Calculated properties

TiCsI$_3$ [P6$_3$/mmc], (10$\bar{1}$0) in-plane biaxial strain of +1% by PBEsol => lattice constant c 6.353 angstrom, ρ 5.036 g/cc, average distance from each atom to its closest neighbor 3.060 angstrom, shortest Cs–X distance (X in the first shell) 3.956 angstrom, d$_{max}$ from Cs to its first coordination shell 4.139 angstrom, strain along the (10$\bar{1}$0) plane normal -0.799 %
SiI$_3$ [R$\bar{3}$] by HSE06+D3 (remark: doubtful: two programs disagree under rev-vdW-DF2) => lattice constant c 23.11 angstrom; vs measured: a = 7.144, c = 22.213 Å (single crystal, 173 K, single-crystal X-ray diffraction)
CuMnHf$_4$ [P4/mmm], -1% strain applied along the [100] axis by PBEsol => lattice constant c 10.72 angstrom, ρ 13.06 g/cc, average distance from each atom to its closest neighbor 2.756 angstrom, shortest Cu–X distance (X in the first shell) 2.810 angstrom, d$_{max}$ from Cu to its first coordination shell 3.160 angstrom, mean ε$_{trans}$ 0.323 %
sudovikovite (PtSe$_2$) by r2SCAN+D3(BJ) (remark: doubtful) => lattice constant c 5.213 angstrom; vs measured: a = 3.732, c = 5.072 Å (CdI2 type)
Co$_8$Fe [I4/mmm], +2% strain applied along the [100] axis by PBEsol => lattice constant c 3.420 angstrom, ρ 9.206 g/cc, average distance from each atom to its closest neighbor 2.429 angstrom, shortest Co–X distance (X in the first shell) 2.415 angstrom, d$_{max}$ from Co to its first coordination shell 2.552 angstrom, mean ε$_{trans}$ -0.596 %
CuFeAg$_2$As$_2$O$_8$ [P$\bar{4}$] by PBEsol (remark: doubtful) => lattice constant c 6.002 angstrom
Mo$_3$Ta$_4$ [I4/mmm], -1% strain applied along the [100] axis by r²SCAN => lattice constant c 22.73 angstrom, ρ 14.26 g/cc, average distance from each atom to its closest neighbor 2.772 angstrom, shortest Mo–X distance (X in the first shell) 2.760 angstrom, d$_{max}$ from Mo to its first coordination shell 2.798 angstrom, mean ε$_{trans}$ 0.347 %
CdSe [P42/mnm], +1.5% biaxial strain in the (100) plane by HSE06 => lattice constant c 4.434 angstrom, ρ 5.184 g/cc, average distance from each atom to its closest neighbor 2.648 angstrom, shortest Cd–X distance (X in the first shell) 2.648 angstrom, d$_{max}$ from Cd to its first coordination shell 2.715 angstrom, strain along the (100) plane normal -2.540 %; vs measured: unstrained CdSe (hexagonal, P63mc): density = 5.67 g/cm³
AlGa$_3$PAs$_3$ [P3m1], (10$\bar{1}$0) in-plane biaxial strain of +2% by r²SCAN => lattice constant c 13.31 angstrom, ρ 4.479 g/cc, average distance from each atom to its closest neighbor 2.431 angstrom, shortest P–X distance (X in the first shell) 2.407 angstrom, d$_{max}$ from P to its first coordination shell 2.434 angstrom, strain along the (10$\bar{1}$0) plane normal -1.023 %
HgCr2O4 [I41/amd], -1% biaxial strain in the (100) plane by r²SCAN => lattice constant c 8.536 angstrom, ρ 7.554 g/cc, average distance from each atom to its closest neighbor 2.024 angstrom, shortest Hg–X distance (X in the first shell) 2.181 angstrom, d$_{max}$ from Hg to its first coordination shell 2.187 angstrom, strain along the (100) plane normal 1.081 %; vs measured: unstrained HgCr2O4 (cubic F, Fd-3m): density = 7.54 g/cm³
CuAgF$_6$ [R$\bar{3}$] by r²SCAN (remark: doubtful) => lattice constant c 13.57 angstrom
Nb$_2$TiS$_2$Se$_4$ [P3m1] by r2SCAN+D3(BJ) (remark: doubtful: two programs disagree under rev-vdW-DF2) => lattice constant c 19.30 angstrom
Bi$_2$O$_2$Se [I4/mmm], -1.6% strain applied along the [100] axis by HSE06 => lattice constant c 12.29 angstrom, ρ 9.610 g/cc, average distance from each atom to its closest neighbor 2.491 angstrom, shortest Se–X distance (X in the first shell) 3.273 angstrom, d$_{max}$ from Se to its first coordination shell 3.901 angstrom, mean ε$_{trans}$ 0.489 %; vs measured: unstrained Bi2O2Se (tetragonal layered, I4/mmm): a = 3.88, c = 12.16 Å
GaNi$_5$P [P4/mmm], (100) in-plane biaxial strain of -0.8% by r²SCAN => lattice constant c 6.110 angstrom, ρ 8.379 g/cc, average distance from each atom to its closest neighbor 2.290 angstrom, shortest P–X distance (X in the first shell) 2.198 angstrom, d$_{max}$ from P to its first coordination shell 2.218 angstrom, strain along the (100) plane normal 0.777 %
BiPtTlO$_6$ [P312], (10$\bar{1}$0) in-plane biaxial strain of +0.8% by r²SCAN => lattice constant c 4.700 angstrom, ρ 9.726 g/cc, average distance from each atom to its closest neighbor 2.051 angstrom, shortest Bi–X distance (X in the first shell) 2.133 angstrom, d$_{max}$ from Bi to its first coordination shell 2.141 angstrom, strain along the (10$\bar{1}$0) plane normal -0.685 %
GaMg [C2/m], +0.8% strain applied along the [001] axis by r²SCAN => lattice constant c 4.861 angstrom